[GW (G0W0 from PBEsol)] BaSrTiHfO6 in I-4: calculated smallest direct gap = 4.330 eV
[SCAN] AlGa₂P₂As in P3m1: calculated smallest direct gap = 1.665 eV
[DFT (PBE)] strontium selenide (SrSe) in Fm3̄m, at the lattice parameters of SrS: calculated smallest direct gap = 2.571 eV; vs expt.: unstrained SrSe (Fm-3m): smallest direct gap 4.47 eV (single crystal, optical spectra)
[HSE06@PBE] SnHfSi2O8 in Pmmm, on the lattice of SnGeSi2O8: calculated smallest direct gap = 3.930 eV